First-principles data

compound, space group, case, theory, remark, net magnetization [μ_B/atom], experiment
Ag₂Mn₂AsS₆, "C2/m, no. 12", ferromagnetic (100) planes stacked antiferromagnetically, OFR2, -, 0.00, -
RuIr3Co4, C2/m, spins parallel, AM05, -, 0.65, -
Ag3CoCu6Al2, Cm, -, HSE03, -, 0.17, -
nickel(II) oxide, -, "two-dimensional crystal, same cell size and shape as SnO", WC, doubtful, 0.53, -
Ti₄CrNbSi₂C₈, "Pm, no. 6", -, r2SCAN+rVV10, -, 0.17, -
Cu3Fe2Co, Pm, at 4 GPa, r2SCAN, -, 1.20, -
CrLaCl₂F₄, "I4/mmm, no. 139", -, r2SCAN+rVV10, -, 0.38, -
TlCuCs₂F₆, "Fm3̄m, no. 225", -, AM05, -, 0.14, -
Ag3Co3Al, R3m, spins ferromagnetic, PBEsol, doubtful, 0.50, -
Rh₃Fe₂Ge, "P3̄m1, no. 164", -, MS2, -, 1.32, -
CrNb2CN2, I4/mmm, -, PBEsol, -, 0.29, -
RuFeCa₃O₈, "R3m, no. 160", -, HSE06, -, 0.40, -
VHf₂S₂Se₄, "P3̄m1, no. 164", [0001] axis strained uniaxially by -1.6%, LDA, -, 0.12, -
FePt2Pd6, C2/m, -, LDA, -, 0.52, -
Cu₂Pd₈Fe, "C2/m, no. 12", "(001) plane strained biaxially by +2%, remaining dimensions unchanged", r2SCAN, -, 0.51, -
Al₃Ni₂Co₃Ti₂, "P4mm, no. 99", [100] axis strained uniaxially by +4.5%, r2SCAN, -, 0.31, -
RuRhCo6, Pmm2, -1% biaxial strain in the (001) plane, PBEsol, -, 1.08, -
MnCa₂I₆, "P3̄1m, no. 162", pressurized to 2 GPa, HSE06, -, 0.56, -
alpha-Fe2O3, R-3c, -, HSE06, -, 2.00, "saturation moment per atom 0.002 μB (α (hematite), in a saturating field, along perpendicular to [111], weak ferromagnetic moment of canted antiferromagnet)"
FeMnLu₃Sb₃O₁₄, "R3̄m, no. 166", same cell size and shape as La₃MnFeSb₃O₁₄, PBEsol, -, 0.41, -
AgCuNi₁₂Zn₂, "Cmmm, no. 65", "biaxial ε∥ = -2.25%, (001) plane", optPBE-vdW, -, 0.28, -
Al₄CuZnO₈, "F4̄3m, no. 216", pressurized to 4 GPa, PBEsol, -, 0.07, -
Ni₅Co₇, "Pmm2, no. 25", [001] axis strained uniaxially by +3%, PBEsol, -, 1.21, -
YVO3, Pm-3m, -, PBEsol, doubtful, 0.09, -
D022 VPt3, I4/mmm, +1.2% biaxial strain in the (001) plane, r2SCAN, -, 0.26, "unstrained VPt3 (I4/mmm): saturation moment per atom 0.025 μB (4.2 K, high-field magnetization to 150 kOe)"
YCr2AlO6, R3, R3 order with 50% unlike pairs, PBEsol, not the ground state, 0.60, -
Zr2FeIn3, P63/mmc, on the lattice of Zr2FeAl3, r2SCAN, -, 0.44, -
Pt₃Pd₂Co₃, "P3m1, no. 156", -, HSE06, -, 1.02, -
CuPt₄CoRu₂, "P4/mmm, no. 123", "(001) plane strained biaxially by -1.5%, remaining dimensions unchanged", r2SCAN-L, -, 0.53, -
SnAl₂Fe₃, "P3̄m1, no. 164", -, HSE06, -, 1.05, -
AlCr₂LuO₆, "R3, no. 146", -, HSE06, -, 0.60, -
TaSn₂MnO₈, "Cmmm, no. 65", -, HSE12, -, 0.33, -